We ran HSE06 on AgAu2Pb (Cmc21) and found that its atomic volume is 21.0 Å^3/atom.

When gamma′-TiCo3 (uniaxial strain ε = +1.5% along [111]) is calculated with EAM (force field), the atomic volume is 12.7 Å^3/atom. Experiment gives unstrained TiCo3 (Pm-3m) a volume of 11.38 Å³/atom (diffraction).

We ran PBEsol on tetragonal diplatinum silicide (uniaxial strain ε = +1% along [110]) and found that its atomic volume is 15.4 Å^3/atom. In experiments on unstrained Pt2Si (I4/mmm), the volume is 15.49 Å³/atom (diffraction).

When orthorhombic lead(II) carbonate (Pmmn) (at 2 GPa) is calculated with r²SCAN+rVV10, the atomic volume is 11.7 Å^3/atom. In the lab, PbCO3 (Pnma) at ambient pressure shows a volume of 13.50 Å³/atom (diffraction).

When Ti2Ru7 (Fmmm) (+1% uniaxial strain along [001]) is calculated with PBEsol, the atomic volume is 14.4 Å^3/atom.

We ran LDA+SOC on Zr4Au4AlGa3 (P-43m) and found that its atomic volume is 19.6 Å^3/atom.

We ran PBEsol on orthorhombic RbLaAs (Imm2) and found that its atomic volume is 32.1 Å^3/atom.

We ran r²SCAN on orthorhombic MnFeGe (Pmmn) (at 4 GPa) and found that its atomic volume is 13.0 Å^3/atom.